La2Sb2Te3 in R-3m by DFT (LDA) → B_0 34 GPa
ErZrBi in P4/nmm by DFT-PBEsol (remark: doubtful: the cells may be in different spin or electronic states, so their differences needn't come from the stated change) → net magnetization 0.80 Bohr magnetons per atom
Ni3In in Pm-3m, +5.4% shear strain between [110] and [001] by WC → net magnetization 0.12 Bohr magnetons per atom
MnPd5As in P4/mmm, (001) biaxial strain, ε_∥ = -3%, ε_⊥ = 0 by DFT-PBEsol (remark: not the ground state) → average DOS within approximately ±0.4 eV of the Fermi level 0.410 states/eV per atom, maximum local spin moment 3.873 Bohr magnetons, average of the two in-plane principal stresses (tension taken as positive) -13.88 GPa
CsTcF6 in R-3m by DFT (r2SCAN) (remark: doubtful: the average over energy may be far from the value at the Fermi level itself, and can even change the other way) → average DOS within approximately ±0.2 eV of the Fermi level 1.935 states/eV per atom
SiCl3 in R-3, (0001) in-plane biaxial strain of -0.8% by HSE06+D3 → calculated min. direct gap 6.584 eV, hole eff. mass (directional harmonic avg.) 2.483 m0, E_strained − E_unstrained 0.279 meV/atom, average of the two in-plane principal stresses (tension taken as positive) -0.113 GPa
ordered Pb2CdTe0.5S0.5Se2 in C2, (100) biaxial strain, ε_∥ = +1.6%, ε_⊥ = 0 by GW (G0W0@r²SCAN) → calculated band gap 0.94 eV
LaLuO3 in P3m1 by DFT (r2SCAN) → ΔE_f -3.74 eV per atom
FeTi2Si2 in P4/mbm, +0.5% biaxial strain in the (100) plane by DFT (r2SCAN) (remark: doubtful) → E_strained − E_unstrained 0.367 meV/atom, average of the two in-plane principal stresses (tension taken as positive) 1.179 GPa
MgGa2Te4 in Ama2 by DFT-PBEsol → B_0 29 GPa
MgGa2SnN4 in Pmm2 by PET-MAD-S 1.6 (machine-learned potential) → lowest optical phonon frequency at Γ (imaginary shown as negative) -194.9 1/cm
BaInSn4 in Immm by MACE-MPA-0 (machine-learned potential) → ΔE_f -0.31 eV per atom
ScPd2Ga4 in R-3m, +2% [11-20] uniaxial strain, lateral dimensions fixed by hybrid DFT (HSE06) → average DOS within approximately ±0.2 eV of the Fermi level 0.275 states/eV per atom, E_strained − E_unstrained 3.399 meV/atom, axial stress under uniaxial loading (tensile positive) 3.215 GPa
r-TiAl2, at p = 5 GPa by DFT-PBEsol → average volume per atom 14.9 Å³/atom; vs experimental value: TiAl2 (Cmmm) at ambient pressure: volume = 16.09 Å³/atom (diffraction)
TiMo3 in R-3m, +3% biaxial strain in the (11-20) plane by DFT-PBEsol → average volume per atom 15.7 Å³/atom
NbWCo6 in P-3m1 by DFT-PBEsol → average DOS within approximately ±0.4 eV of the Fermi level 0.922 states/eV per atom